DFT results

Calculations on orthorhombic CsAsH2 (Cmcm, orthorhombic) with r2SCAN+rVV10 yield a V/N of 22.9 A^3/atom.
Calculations on cubic ReNb2Ti (Fm-3m, cubic) with r2SCAN yield a V/N of 16.6 A^3/atom.
Calculations on tetragonal BiTlCs2F6 (I4/m, tetragonal) with r2SCAN yield a V/N of 23.0 A^3/atom. As measured, BiTlCs2F6 (Fm-3m) has a volume of 23.01 Å³/atom (diffraction).
Calculations on tetragonal TcNbSb (I4/mmm, tetragonal) with r2SCAN yield a V/N of 19.0 A^3/atom.
Calculations on hexagonal InFeO3 (P6_3/mmc, hexagonal) with r2SCAN+U yield a V/N of 11.8 A^3/atom. Experiment gives InFeO3 (P63/mmc) a volume of 11.67 Å³/atom (296 K, diffraction).
With r2SCAN+rVV10, we obtain for tetragonal ZrN2 (I4/mcm, tetragonal) a V/N of 10.0 A^3/atom.
Calculations on orthorhombic Pt2Y2Ge3As (Immm, orthorhombic) with r2SCAN yield a V/N of 19.4 A^3/atom.
Calculations on hexagonal CuCaSb (P6_3/mmc, hexagonal) with r2SCAN yield a V/N of 23.4 A^3/atom. Measurements on CuCaSb (P63/mmc) find a volume of 23.29 Å³/atom (diffraction).
With r2SCAN+rVV10, we obtain for monoclinic ZnCsAs (C2/m, monoclinic) a V/N of 32.0 A^3/atom.
Calculations on trigonal Tc2CdO7S (P3m1, trigonal) with r2SCAN yield a V/N of 19.5 A^3/atom.
With r2SCAN+rVV10, we obtain for rhombohedral MgGe3Te4 (R3m, rhombohedral) a V/N of 26.7 A^3/atom.
Calculations on orthorhombic In3HgCu2 (Pmma, orthorhombic) with r2SCAN yield a V/N of 20.6 A^3/atom.
With r2SCAN, we obtain for tetragonal ZnMo3Ti4 (P4mm, tetragonal) a V/N of 15.9 A^3/atom.
Calculations on stannite Cu2HgGeS4 (I-42m) with r2SCAN+rVV10 yield a V/N of 19.6 A^3/atom. In the lab, it shows a volume of 19.84 Å³/atom (diffraction).
With r2SCAN, we obtain for LaOs4As12 (Im-3) a V/N of 18.6 A^3/atom.
With r2SCAN, we obtain for monoclinic BiAsO3 (P2_1/m, monoclinic) a V/N of 14.5 A^3/atom.